PBEsol gives inverse Heusler Fe2CoGe a lattice constant a of 5.628 Å. Experimentally, it has a = 5.76 Å (polycrystal, 295 K, X-ray diffraction).
HSE06 predicts that the (100) surface plane of Al6 Co2 Ni3 Ru1 [#10] (film 12.1 angstroms in thickness) (remark: doubtful: it includes the strain energy of another functional's geometry) has a surface energy of 1.95 J/m².
PBEsol+DMFT predicts that Ni1 S6 Ti3 [#163] has a largest lasting moment of a d shell in the paramagnet of 0.322 μB and a largest instantaneous moment of a d shell of 1.502 μB.
LDA gives the (110) surface plane of Bi2 Sn1 Zn1 [#122] (film 9.1 angstroms in thickness) an electron affinity of 4.45 eV.
PBEsol predicts that Sc(Te) (q = 0) in Sb1 Sc2 Te1 [#160] (28-atom supercell, referenced to the pure elements) has a defect formation energy of 4.43 eV.
r2SCAN predicts that Ba3 Nb1 O9 Sc2 [#164] has a lattice constant a of 5.851 Å and a lattice constant c of 7.190 Å.
vdW-DF2 gives Ir(Ni) in Ba1 Ni1 O3 [#186] (1 in every 6 substituted) a calculated widest gap near the Fermi level of 0.314 eV and a calculated gap between filled and empty levels of 0.204 eV.
OFR2 gives bcc Fe a density of states within about 0.4 eV of the Fermi level of 1.087 states/eV per atom, a spin polarisation near the Fermi level of 10.29 % and a largest spin moment on one atom of 2.308 μB. As measured, it has an ordered moment of 2.22 μB (bcc, for Fe, polarised neutron diffraction).
PBEsol gives the (100) surface plane of Au3 Hf2 [#129] (film 3.5 angstroms in thickness) a density of states within about 0.2 eV of the Fermi level of 0.902 states/eV per atom.
r2SCAN gives Mg(Na) (site 1 of 2) in Cl6 K1 La1 Na2 [#146] (1 in every 6 substituted) a lattice constant a of 7.223 Å, a lattice constant c of 19.07 Å, a mean distance from the doped site to its 6 nearest neighbours of 2.531 Å and a change in volume per atom of -2.324 %.
r2SCAN predicts that O1 S1 Si1 [#24] (remark: doubtful: the cell and its end members may not have kept one structure) has an energy of mixing from SiS2 and SiO2 in the I-42d structure of 97.98 meV/atom.
r2SCAN gives Bi2 La2 O4 Se1 Te1 [#6] a volume of 22.2 Å³ per atom.
r2SCAN predicts that a neutral Te vacancy (site 4 of 4) in MgCd7Te8 [Fmm2] (32-atom cell, from the pure elements) has a defect formation energy of 3.09 eV.
r2SCAN gives a neutral Ag interstitial in Sr2AgZn [P4/mmm] (32-atom cell, from the pure elements) a defect formation energy of 0.70 eV.
optB88-vdW gives As2 Ir1 La1 Pd1 [#129] a density of states within about 0.4 eV of the Fermi level of 0.436 states/eV per atom.
HSE06 predicts that the (110) surface plane of Cr1 Gd1 O4 [#141] (film 5.1 angstroms in thickness) (remark: doubtful) has a calculated band gap of 2.36 eV.
B3LYP predicts that Sb(I) (q = 0) in I1 Sb1 Te1 [#12] (calculated in a cell of 36 atoms) has a calculated widest gap near the Fermi level of 1.322 eV and a calculated gap between filled and empty levels of 1.322 eV. Measurements on undoped I1 Sb1 Te1 (phase not stated) find an optical gap of 1.28 eV (in the basal plane, E perpendicular to c).
HSE06 predicts that the (100) surface plane of Ge2 Hf2 Ru1 [#127] (film 12.8 angstroms in thickness) has a work function of 4.14 eV.
HSE06+D3(BJ) predicts that a sheet of Hf1 S1 Te1 [#156] (number of layers: 1) has a calculated band gap of 0.49 eV.
r2SCAN predicts that Ba3 N2 Ni1 O1 [#123] has a largest spin moment on one atom of 1.080 μB.
PBEsol gives a (10-10) film of Ge2 Mn3 Si1 Zr3 (slab thickness of about 11 Å, indexed in the ordered cell, Ge atoms nearest the surface replaced with Pb) a work function of 3.84 eV.
PBEsol gives Fe(Ni) in Au1 Ho1 Ni4 [#216] (dopant: Fe, 25%) (remark: doubtful) a change in volume per atom of 1.886 %.
HISS+SOC gives a sheet of Hf1 Pt2 S2 Se4 [#12] (number of layers: 1) a mean electron mass of 0.60 electron masses.
TPSS predicts that As1 Cs2 H4 O8 P1 [#5] (remark: doubtful: it includes the strain energy of another functional's geometry) has an energy of mixing from CsH2PO4 and CsH2AsO4 in the Fdd2 structure of 0.740 meV/atom.
WC predicts that Bi(Si) in C-type Lu2Si2O7 (1 in every 8 substituted) has a calculated widest gap near the Fermi level of 2.867 eV and a calculated gap between filled and empty levels of 0.547 eV. Experiment gives undoped Lu2Si2O7 (C2/m) an optical gap of 7.15 eV (10 K, exciton peak in synchrotron VUV luminescence excitation).
HSE06 gives a (010) film of Cr2O3 (about 8 Å thick, with Al for the outermost Cr) an ionization potential of 6.49 eV.
PBEsol gives C6 Ta1 V5 [#12] a volume of 9.1 Å³ per atom.
LDA predicts that the (110) surface of Ti2NbIn [Fm-3m] (6.9 Å film) (remark: doubtful: it includes the strain energy of another functional's geometry) has a surface energy of 2.18 J/m².
AM05 gives Cu3 O8 Ta2 [#2] (remark: not the ground state) a density of states within about 0.4 eV of the Fermi level of 0.410 states/eV per atom, a spin polarisation near the Fermi level of -16.21 % and a largest spin moment on one atom of 0.503 μB.
HSE12 predicts that the (100) surface plane of Al2 B2 Fe3 [#65] (film 5.8 angstroms in thickness) (remark: doubtful: the cells may differ in a second way, such as a distortion that only some of them made, so their differences needn't come from the stated change) has a work function of 4.14 eV.
r2SCAN+D3(BJ) predicts that Cl(Te) (site 4 of 4) in As1 Sb4 Te7 [#164] (dopant: Cl, 3.57%) has a lattice constant a of 4.329 Å, a lattice constant c of 23.21 Å, a mean distance from the doped site to its 6 nearest neighbours of 3.092 Å and a change in volume per atom of 0.095 %.
PET-OMat-S (machine-learned potential) gives Au2 Ba1 La1 Sn2 [#164] a shear modulus (Hill average) of 23.48 GPa, a Young's modulus (Hill average) of 60.91 GPa, an elastic constant C11 of 102.5 GPa, an elastic constant C12 of 32.05 GPa, an elastic constant C13 of 35.01 GPa and an elastic constant C33 of 57.67 GPa.